CaGeP₂ in I-42d by DFT-HSE06 → theoretical band gap Eg 1.5 eV
ordered Sn₀.₅Ge₀.₅S in Pmc2₁ by DFT-HSE06 → theoretical band gap Eg 0.5 eV
Al₂SiO₄F₂ in Fdd2 by DD-r2SCANH → theoretical band gap Eg 10.8 eV
LaMgSnI in P-3m1 by r2SCAN+rVV10 → theoretical band gap Eg 0.8 eV
lithium thallium oxide (Li₅TlO₃) in R3m by r2SCANh → theoretical band gap Eg 2.5 eV
Li5Co2MnO8 in C2/m by r2SCAN+U → theoretical band gap Eg 1.1 eV
lithium barium tin sulfide (Li₂BaSnS₄) in I-42m by DFT-HSE06 → theoretical band gap Eg 3.6 eV; vs measured: band gap 3.07 eV (powder)
Pb₄O(SO₄)₃ in I-4 by DFT-PBE → theoretical band gap Eg 3.8 eV
cesium calcium yttrium bromide (Cs₂CaYBr₆) in P-6m2 by DFT-HSE06 → theoretical band gap Eg 1.2 eV
GdZnGe in P63/mmc by DFT-r2SCAN → theoretical band gap Eg 0.0 eV
silver bismuth telluride (AgBiTe₂) in P3m1 by DFT-HSE06 → theoretical band gap Eg 0.8 eV; vs measured: AgBiTe2 (rocksalt (B1), Fm-3m): band gap 0.3 eV
aluminum niobium oxide (Al₃Nb₆O₁₁) in P-3m1 by DFT-r2SCAN → theoretical band gap Eg 0.0 eV
lutetium indium oxide (Lu₃InO₆) in Cmc2₁ by DFT-HSE06 → theoretical band gap Eg 3.7 eV
NiSnTe2 in R-3m by DFT (LDA) → theoretical band gap Eg 0.0 eV
uranium ruthenium silicide (U₂Ru₃Si) in R-3m by DFT-PBE → theoretical band gap Eg 0.0 eV
Na2CuAuO4 in P2/c by DFT-HSE06 → theoretical band gap Eg 2.2 eV